tetragonal CaGeF₄ in P4/nmm, tetragonal was studied in PET-MAD-S 1.6+D3(BJ) (machine-learned potential), where its atomic volume equals 13.1 Å³/atom.
tetragonal YAlGa₂N₄ in I-4, tetragonal was studied in PET-OMAD-S (machine-learned potential), where its atomic volume equals 12.5 Å³/atom.
Within PBE, monoclinic Ga₃P₂As in Cc, monoclinic (-2% biaxial strain in the (001) plane) is found to have an atomic volume of 21.5 Å³/atom.
Within LDA, Zr2TiSnS8 in P2/m (+1.5% uniaxial strain along [100]) is found to have an atomic volume of 20.4 Å³/atom.
cubic BaSrZrSnO₆ in F-43m, cubic (+2.4% biaxial strain in the (001) plane) was studied in PBEsol, where its atomic volume equals 14.5 Å³/atom.
Within Tersoff (force field), 2H-Ge (-1.2% biaxial strain in the (0001) plane) is found to have an atomic volume of 22.2 Å³/atom. In experiments on unstrained Ge (Fd-3m), the volume is 22.63 Å³/atom (diffraction).
Within PBEsol, rhombohedral LaAlO3 in R-3c (+1% uniaxial strain along [0001]) is found to have an atomic volume of 10.9 Å³/atom. When unstrained LaAlO3 (R-3c) is measured, the volume is 10.85 Å³/atom (diffraction).
Within rVV10, trigonal GeBiSb₃Te₇ in P3m1, trigonal is found to have an atomic volume of 33.5 Å³/atom.